With r2SCAN+rVV10, we obtain for Cs2ThSb2 (Ibam) a mean atomic volume of 52.6 Å³/atom.

Calculations on GaS (R-3m, no. 166) with DFT (r2SCAN) yield a mean atomic volume of 22.6 Å³/atom. In experiments on GaS (P63/mmc), the volume is 21.57 Å³/atom (diffraction).

Calculations on Au (P63/mmc) with r2SCAN+rVV10 yield a mean atomic volume of 18.7 Å³/atom. Measurements on Au (Fm-3m) find a volume of 16.96 Å³/atom (diffraction).

Calculations on NaNbO3 (Cc, no. 9) with DFT (r2SCAN) yield a mean atomic volume of 15.2 Å³/atom. In experiments on NaNbO3 (Pbcm), the volume is 11.92 Å³/atom (diffraction).

With r2SCAN+rVV10, we obtain for AgCuWTe4 (I222, no. 23) a mean atomic volume of 29.5 Å³/atom.

With DFT (r2SCAN), we obtain for AcNiC2 (Cc) a mean atomic volume of 14.9 Å³/atom.

Calculations on K7Cu5Au24 (Immm) with DFT (r2SCAN) yield a mean atomic volume of 21.0 Å³/atom.

Calculations on Bi4MgO8 (P-1, no. 2) with DFT (r2SCAN) yield a mean atomic volume of 15.2 Å³/atom.